{"formula": "high-temperature hexagonal barium aluminum oxide", "xc": "DFT-LDA", "computed energy gap [eV]": 3.9, "expt.": "BaAl2O4 (P63): band gap 5.8 eV (approximate)"}
{"formula": "Li3PO4", "sg": "P-3m1", "xc": "HSE06+D3(BJ)", "computed energy gap [eV]": 7.5, "expt.": "Li3PO4 (γ, Pnma): band gap 8.0 eV (single crystal)"}
{"formula": "lutetium dititanate", "sg": "No. 12", "xc": "DFT-LDA", "computed energy gap [eV]": 3.6}
{"formula": "Ti2NbAlC2", "sg": "No. 186", "xc": "DFT (r2SCAN)", "computed energy gap [eV]": 0.0}
{"formula": "cadmium thioindate", "sg": "No. 82", "xc": "HSE06@PBE", "computed energy gap [eV]": 2.4, "expt.": "CdIn2S4 (thiospinel, Fd-3m): band gap 2.3 eV (powder, UV-vis/NIR diffuse reflectance)"}
{"formula": "LiVCoAl", "sg": "No. 216", "case": "under biaxial strain of +2.4% in the (001) plane", "xc": "vdW-DF-cx", "computed energy gap [eV]": 0.2}
{"formula": "NiPd3Zn4As4", "sg": "No. 215", "xc": "hybrid DFT (HSE06)", "computed energy gap [eV]": 0.0}
{"formula": "MoRh2Zn", "sg": "No. 123", "xc": "DFT (r2SCAN)", "computed energy gap [eV]": 0.0}
{"formula": "niobium iron antimonide half-Heusler", "xc": "HSEsol+SOC", "computed energy gap [eV]": 1.2, "expt.": "band gap 0.51 eV (at an unstated temperature, from high-temperature transport measurements)"}
{"formula": "In4SnGeS2", "sg": "No. 82", "xc": "hybrid DFT (HSE06)", "computed energy gap [eV]": 0.4}
{"formula": "AuGaSSe", "sg": "No. 186", "xc": "HSE06+D3(BJ)", "computed energy gap [eV]": 0.0}
{"formula": "In2Al2N3Sb", "sg": "Cm", "xc": "HISS+SOC", "computed energy gap [eV]": 0.0}
{"formula": "AlIn6GaN8", "sg": "No. 156", "case": "in the ScIn6GaN8 lattice", "xc": "hybrid DFT (HSE06)", "computed energy gap [eV]": 1.0}
{"formula": "Hf2Pd3Ag", "sg": "P4mm", "case": "+1% uniaxial strain along [001]", "xc": "BEEF-vdW", "computed energy gap [eV]": 0.0}
{"formula": "CaScSeS", "sg": "No. 160", "xc": "TM", "computed energy gap [eV]": 0.0}
{"formula": "Al4N3P", "sg": "No. 215", "case": "biaxially strained by +2.25% in the (001) plane, cell otherwise fixed", "xc": "DFT (r2SCAN)", "remark": "doubtful: the gap is so narrow that the bands may be crossed or inverted", "computed energy gap [eV]": 0.1}